With PET-MAD-S 1.6 (machine-learned potential), we obtain for orthorhombic strontium lutetium fluoride SrLuF5 (space group Immm) (remark: without LO-TO splitting) a top zone-centre optical mode of 511 1/cm.

Calculations on tetragonal Sr2ZrO2Se2 (space group I4/mmm) with DFT-r2SCAN yield a harmonic average of the effective mass of holes over crystal directions of 0.445 mₑ and a median photon energy of the optical transitions of 6.421 eV.

With DFT-r2SCAN, we obtain for cubic CuBC4N4 (space group P-43m) (+2% (110) biaxial strain) a volume per atom of 15.7 Å³ per atom.

Calculations on tetragonal titanium tantalum vanadium nitride Ti2TaVN2 (space group P4mm) (-0.5% (100) biaxial strain) with DFT-r2SCAN yield a volume per atom of 11.9 Å³ per atom.

With AM05, we obtain for orthorhombic Nb-Fe-Ir compound Nb2FeIr3 (space group Cmmm) a magnetic moment per atom of 0.12 μB/atom.

With DFT-PBEsol, we obtain for hexagonal Mn-Ni-Cd compound MnNi6Cd (space group P-6m2) a density of electronic states g(E) within roughly 0.2 eV on either side of the Fermi level of 1.040 states/eV per atom, a spin polarization near EF of -40.87 % and a largest atomic spin magnetic moment of 3.227 μ_B.

With DFT (LDA), we obtain for trigonal strontium iron chromium oxide SrFeCr2O8 (space group P-3m1) (remark: doubtful: it includes the strain energy of another functional's geometry) a ΔHf of -2.31 eV per atom.

Calculations on orthorhombic Ir-Cu-Al compound IrCuAl2 (space group Cmme) (external pressure of 6 GPa) with HSE12s+SOC yield a calculated band gap of 0.00 eV.

With r²SCAN+SOC, we obtain for orthorhombic TaWMo4CuIr (space group Pmm2) (+3% (010) biaxial strain) (remark: doubtful: the average over energy may be far from the value at the Fermi level itself, and can even change the other way) a density of electronic states g(E) within roughly 0.2 eV on either side of the Fermi level of 1.020 states/eV per atom.

With MS2, we obtain for fcc Ar (space group Fm-3m) an electron effective mass m* of 0.62 mₑ. In the lab, Ar (Fm-3m) shows an electron mass of 0.5 m_e (solid, from Wannier series of Xe impurity, impurity exciton spectra).

Calculations on Ba3CaRu2Se9 (space group P-3m1) with DFT-r2SCAN yield a ΔHf of -1.11 eV per atom.

Calculations on hexagonal calcium platinum oxide CaPtO3 (space group P63/mmc) with MACE-MPA-0 (machine-learned potential) yield a volume per atom of 13.5 Å³ per atom. Measurements on CaPtO3 (Cmcm) find a volume of 11.40 Å³/atom (diffraction).

Calculations on hexagonal copper germanide Cu2Ge3 (space group P63/mmc) (at the lattice parameters of Au2Ge3) with DFT-HSE06 yield a calculated band gap of 0.00 eV.

Calculations on orthorhombic Nb-Rh compound NbRh5 (space group Cmmm) (-2.4% (010) biaxial strain, out-of-plane dimension fixed) with DFT-PBEsol yield a density of electronic states g(E) within roughly 0.2 eV on either side of the Fermi level of 0.771 states/eV per atom, an energy relative to the unstrained structure of 36.09 meV per atom and an average in-plane stress (σxx + σyy)/2 (tensile > 0) of -17.71 GPa.

Calculations on cubic Ru-Zn compound RuZn (space group Pm-3m) with optB88-vdW yield a density of electronic states g(E) within roughly 0.2 eV on either side of the Fermi level of 1.602 states/eV per atom, a ⟨vF⟩ of 3.610 10⁵ m/s and a largest atomic spin magnetic moment of 0.015 μ_B.

Calculations on NbW2Al5 (space group P4/mmm) with TASK yield a density of electronic states g(E) within roughly 0.2 eV on either side of the Fermi level of 0.592 states/eV per atom.

With DFT-r2SCAN, we obtain for monoclinic Sn2MnSe3S3 (space group Cm) a largest atomic spin magnetic moment of 3.358 μ_B.

With MACE-MPA-0 (machine-learned potential), we obtain for rhombohedral BaPdC2O6 (space group R-3m) a lowest optical-branch frequency at the BZ center (negative for an imaginary mode) of -105.8 1/cm.

With optPBE-vdW, we obtain for hexagonal MgSc2SiO6 (space group P-6m2) (remark: without LO-TO splitting) a top zone-centre optical mode of 1004 1/cm.

Calculations on trigonal zirconium carbide Zr6C (space group P-31m) with DFT-PBEsol yield a bulk modulus of 107 GPa.

Calculations on cubic Ti-Fe-Zn compound TiFe4Zn (space group F-43m) (+1.6% (110) biaxial strain, out-of-plane dimension fixed) with PET-OMat-S (machine-learned potential) yield an energy relative to the unstrained structure of 6.720 meV per atom and an average in-plane stress (σxx + σyy)/2 (tensile > 0) of 5.199 GPa.

Calculations on hexagonal titanium zirconium ruthenium nitride Ti2ZrRuN4 (space group P-6m2) (external pressure of 3 GPa) with DFT-r2SCAN yield a density of electronic states g(E) within roughly 0.2 eV on either side of the Fermi level of 0.712 states/eV per atom.

Calculations on monoclinic Ga2S3 (space group Cc) (+1.12% shear strain between [001] and [010]) with DFT-PBEsol yield an energy relative to the unstrained structure of 0.214 meV per atom and a τ of 0.283 GPa.

Calculations on Zr4NiIrGe2Si2 (space group Cm) with DFT-PBEsol yield a density of electronic states g(E) within roughly 0.2 eV on either side of the Fermi level of 0.511 states/eV per atom.